1. O3PtSr (#186): DD-PBE0 calculated band gap 4.32 eV
2. InN4Sc2Y (#65), +1% biaxial strain parallel to (001), zero out-of-plane strain: TASK calculated band gap 1.55 eV
3. GaIO6Pb (#149), -0.5% isotropic strain within the (0001) plane: r²SCAN (remark: without LO-TO splitting) highest zone-center phonon 698 cm⁻¹
4. Cl5InK2 (#5), using the K2InBr5 cell parameters: CAM-B3LYP+SOC calculated band gap 7.85 eV
5. perovskite magnesium metagermanate (#62): GGA-PBEsol bulk modulus 200 GPa; vs experiment: bulk modulus 229 GPa (perovskite)
6. BaGe2LaSi2 (#164): PET-OMat-S (machine-learned potential) lowest optical phonon at the zone centre (negative if imaginary) 73.25 cm⁻¹
7. LiSScSe (#9): TASK electron effective mass 1.22 electron masses
8. HfTi3 (#194): PBEsol+DMFT largest lasting moment of a d shell in the paramagnet 0.149 μB, largest instantaneous moment of a d shell 1.662 μB, mass enhancement of the quasiparticles 1.184
9. SC16 gallium monoarsenide (#205): LDA (remark: without LO-TO splitting) highest zone-center phonon 255 cm⁻¹; vs experiment: GaAs (F-43m): highest zone-centre phonon 269 cm⁻¹ (far-infrared ellipsometry)
10. HgSnSr (#186), +2% [0001] uniaxial strain, lateral dimensions fixed: r²SCAN density of states within about 0.2 eV of the Fermi level 0.149 states/eV per atom, energy relative to the unstrained cell 0.918 meV/atom, uniaxial stress, positive in tension 0.484 GPa
11. Cu2Ga3La (#191), +0.8% isotropic strain within the (10-10) plane: PET-OMat-S (machine-learned potential) lowest optical phonon at the zone centre (negative if imaginary) 68.75 cm⁻¹
12. AlNi2Sr (#166): PBEsol+DMFT largest lasting moment of a d shell in the paramagnet 0.059 μB, largest instantaneous moment of a d shell 0.934 μB, mass enhancement of the quasiparticles 1.240
13. As4BGaSb2 (#156): r2SCAN+D3(BJ) density of states within about 0.2 eV of the Fermi level 0.381 states/eV per atom
14. IrO4Ru (#65): GGA-PBEsol volume 10.4 Å³ per atom
15. MgScTi (P4/nmm): MACE-MPA-0 (machine-learned potential) bulk modulus 49 GPa
16. KSbSr (#216): RS-DDH calculated smallest direct gap 2.357 eV
17. LiPRuTi (#216): GGA-PBEsol (remark: without LO-TO splitting) highest zone-center phonon 462 cm⁻¹
18. CaScZn4 (#47): r2SCAN+D3(BJ) density of states within about 0.2 eV of the Fermi level 0.490 states/eV per atom
19. Ag2Se3Ti (#44): HSE06 calculated smallest direct gap 1.961 eV
20. Mg2SiO4 (dimagnesium silicate) (#164), +3% biaxial strain parallel to (0001), zero out-of-plane strain: HSE06 calculated band gap 6.25 eV; vs experiment: unstrained Mg2SiO4 (forsterite, Pnma): band gap 8.4 eV (single crystal)
21. ZrVSe2Te2 (P3m1): r2SCAN+rVV10 density of states within about 0.2 eV of the Fermi level 0.467 states/eV per atom, spin polarisation near the Fermi level 62.44 %, largest spin moment on one atom 1.586 μB
22. Br3F4IRb4 (#38): HISS electron effective mass 1.07 electron masses
23. Ba4SeTe3 (#47), at 4.5 GPa: HSE06 calculated smallest direct gap 2.127 eV
24. TiIrCoIn (F-43m): SevenNet-l3i5 (machine-learned potential) formation energy -0.44 eV per atom
25. AuCuSn (#139), +0.5% isotropic strain within the (001) plane: GGA-PBEsol lowest optical phonon at the zone centre (negative if imaginary) 35.41 cm⁻¹
26. Ni2PtPd (P4/mmm): r²SCAN lowest optical phonon at the zone centre (negative if imaginary) 124.1 cm⁻¹
27. AlMnOs (#129), +2% uniaxial strain parallel to [100]: PET-OMat-S (machine-learned potential) volume 12.9 Å³ per atom
28. Al3Ga2N5 (#139), [110]–[001] shear strain: +2.4%: GGA-PBEsol calculated band gap 1.87 eV; vs experiment: Al0.6Ga0.4N (alloy, wurtzite, P63mc): band gap 4.72 eV (film, 295 K, optical transmission)
29. ScNi2B2 (C2/c): GGA-PBEsol (remark: without LO-TO splitting) highest zone-center phonon 921 cm⁻¹
30. Ba2ScAgO4 (P4/mmm): r2SCAN+D3(BJ)-ATM (remark: without LO-TO splitting) highest zone-center phonon 617 cm⁻¹
31. Au5Pd (P4/mmm): SOGGA formation energy -0.04 eV per atom
32. AgOSY (#166): HSE06 calculated smallest direct gap 2.083 eV